Calculated properties

With WC, we obtain for ordered CuAl0.5Ga0.5O2 [Imm2] a computed band-gap energy of 1.47 eV. Measurements on CuAl0.5Ga0.5O2 (alloy, R-3m) find a band gap of 2.84 eV (optical absorption).

Calculations on a neutral Zr vacancy (17-fold site) in Zr5Pb3O [P63/mcm] (36-atom cell, from the pure elements) with WC (remark: doubtful: it includes the strain energy of another functional's geometry) yield a defect formation enthalpy ΔHf of 1.52 eV.